At the DFT (r2SCAN) level, Bi3Ca [Pmma] shows a formation energy of -0.37 eV per atom.

According to DFT (r2SCAN), HfAl2ZnN4 [P63mc] has a volume of 11.2 Å³ per atom.

At the DFT (PBE) level, ScGa [Cmcm] shows a volume of 20.2 Å³ per atom. Experiment gives it a volume of 19.98 Å³/atom (diffraction).

At the hybrid DFT (HSE06) level, rocksalt CaTe shows a volume of 32.5 Å³ per atom. In experiments on it, the volume is 31.93 Å³/atom (diffraction).

According to hybrid DFT (HSE06), HfLu2Se4S [C2/m] has a calculated least direct gap of 1.84 eV.

According to r2SCAN+U, FeCuLaBaO5 [Pmm2] has a volume of 13.4 Å³ per atom.

According to hybrid DFT (HSE06), LuBaO2Cl [Cmcm] has a calculated least direct gap of 5.21 eV and a density of 6.34 g/cm³.

At the r2SCAN+U+rVV10 level, U6FePbO16 [Fm-3m] shows a volume of 12.8 Å³ per atom.